DFT results

| Formula | Symmetry | Case | measured | Theory | Remark | Result |
|---|---|---|---|---|---|---|
| Cd5S3SeTe | R3m | - | - | SevenNet-l3i5 (machine-learned potential) | - | lowest optical phonon frequency at Γ (imaginary shown as negative) 34.07 cm^-1 |
| Ir<sub>3</sub>Rh<sub>5</sub> | P4/mmm | - | - | WC | - | electronic DOS in a window of about ±0.2 eV centered on the Fermi energy 1.119 states/eV per atom |
| HfMn<sub>2</sub>Ni<sub>9</sub> | P4/mmm | - | - | PET-OMat-S (machine-learned potential) | - | C<sub>44</sub> 120.0 GPa; Poisson's ratio from the Hill-averaged bulk and shear moduli 0.286; longitudinal sound velocity v<sub>l</sub> (polycrystalline) 5.484 km s⁻¹; polycrystalline transverse sound velocity 3.001 km s⁻¹; elastic Debye temperature θ<sub>D</sub> 437.5 K |
| Zn<sub>4</sub>Mg<sub>3</sub>Se<sub>3</sub>Te<sub>4</sub> | R3m | - | - | PET-MAD-S 1.6 (machine-learned potential) | - | volume per atom 28 Å³ per atom |
| FeRu<sub>5</sub>Sn<sub>6</sub> | C2/m | - | - | AM05 | - | total magnetic moment per atom 0.4 μB/atom |
| ZrIn<sub>2</sub> | I4<sub>1</sub>/amd | - | a = 4.385, c = 27.23 Å (cell quoted from ICSD 640720) | r2SCAN meta-GGA | - | a 4.407 angstrom; cell length c 27.41 angstrom; theoretical density 8.007 g/cm³; ⟨d<sub>NN</sub>⟩ 3.027 angstrom |
| AgCu2BiSe4 | I-42m | - | - | r2SCAN+D4 | - | volume per atom 25 Å³ per atom |
| RuAgF<sub>6</sub> | R-3 | uniaxial [0001] strain of +1.2% | - | HSE06 hybrid DFT | doubtful: the cell may not be fully relaxed | strain averaged over the two transverse directions -0.430 % |